Calculated properties

Al (space group Cmcm) was studied in HSE06, where its D(E) averaged from about 0.2 eV below to about 0.2 eV above EF equals 0.339 states/eV per atom and its average Fermi velocity equals 14.71 10⁵ m/s.

Within PBEsol, CsAgSi2 (space group P42/mmc) is found to have a formation energy per atom of 0.58 eV per atom.

AlAu (space group P2₁3, #198) was studied in HSE12s+SOC (remark: without LO-TO splitting), where its top zone-centre optical mode equals 269 cm⁻¹.

Within LDA, GeHf₂C₃ (space group P3m1, #156) is found to have a calculated band gap of 0.47 eV.

cobalt monoboride (CoB) (space group Pnma, #62) (biaxially strained by +1.6% in the (001) plane) was studied in PBEsol, where its atomic volume equals 7.7 A^3/atom. Measurements on unstrained CoB (Pnma) find a volume of 7.86 Å³/atom (diffraction).

Within PBEsol, MgSnN2 (space group Pna21) is found to have a highest zone-center phonon frequency of the computed cell of 652.8 cm⁻¹.

Ni₃CrS₄ (space group P4̄3m, #215) was studied in MACE-MPA-0 (machine-learned potential), where its formation energy per atom equals -0.51 eV per atom.

Ga₃P₂As (space group Pmm2, #25) was studied in HSE06, where its calculated band gap equals 2.03 eV.

Within PBEsol, B6NP5 (space group P3m1) is found to have a formation energy per atom of -0.34 eV per atom.

Fe₂LaSrO₆ (space group Fm3̄m, #225) was studied in PBEsol, where its D(E) averaged from about 0.4 eV below to about 0.4 eV above EF equals 0.364 states/eV per atom, its near-EF spin polarization equals -54.40 %, its Hill shear modulus equals 100.4 GPa, its isotropic Young's modulus in the Voigt–Reuss–Hill (VRH) scheme equals 254.5 GPa, its highest zone-center phonon frequency of the computed cell equals 594.2 cm⁻¹ and its largest atomic spin magnetic moment equals 2.598 μ_B.

Within WC, Hf₂MoC₃ (space group P3m1, #156) is found to have a D(E) averaged from about 0.2 eV below to about 0.2 eV above EF of 0.629 states/eV per atom.

Within PBEsol, Rb₂SCl₆ (space group Fm3̄m, #225) is found to have a minimum optical phonon frequency ω_min at the Γ point (imaginary modes negative) of 50.25 cm⁻¹, an average high-frequency dielectric constant of 3.716, a direction-averaged n(0) of 1.928 and a birefringence n∥ − n⊥ relative to the optic axis of 0.000.

Within B3LYP, Sr₄AsSe₂I (space group P2/m, #10) is found to have a bulk elastic modulus of 34 GPa.

B₄P₂AsSb (space group R3m, #160) (under 3 GPa pressure) was studied in N12-SX, where its calculated smallest direct gap equals 2.506 eV.

Within N12, SnHg4Se4Te (space group R3m) (remark: doubtful: it includes the strain energy of another functional's geometry) is found to have a formation energy per atom of -0.09 eV per atom.

HgSbO₂I (space group P2₁/m, #11) was studied in r2SCAN, where its minimum optical phonon frequency ω_min at the Γ point (imaginary modes negative) equals 20.46 cm⁻¹.

ZnLaSi (space group I4₁md, #109) was studied in r2SCAN+SOC, where its atomic volume equals 22.5 A^3/atom.

AgSrSi₃ (space group Fmm2, #42) was studied in MACE-MPA-0 (machine-learned potential), where its atomic volume equals 19.9 A^3/atom.

Within r2SCAN, hexagonal NiCoP (space group P6̄2m, #189) is found to have a minimum optical phonon frequency ω_min at the Γ point (imaginary modes negative) of 22.52 cm⁻¹.

Within rev-vdW-DF2, Ge5Sn (space group Imm2) is found to have an atomic volume of 26.2 A^3/atom.

Sr2AuAs (space group Fm-3m) was studied in r2SCAN+D3(BJ), where its formation energy per atom equals -1.13 eV per atom.

half-Heusler SnIrTa was studied in rev-vdW-DF2, where its hole effective mass mh* harmonically averaged over directions equals 0.714 m₀.

Within SevenNet-0 (machine-learned potential), RbCsGeF₄Br₂ (space group I4̄m2, #119) is found to have an atomic volume of 27.9 A^3/atom.

Within PBEsol, beta-molybdenum diboride (space group R3̄m, #166) (under 2.5 GPa pressure) is found to have an atomic volume of 8.9 A^3/atom. Experiment gives MoB2 (P6/mmm) at ambient pressure a volume of 8.27 Å³/atom (diffraction).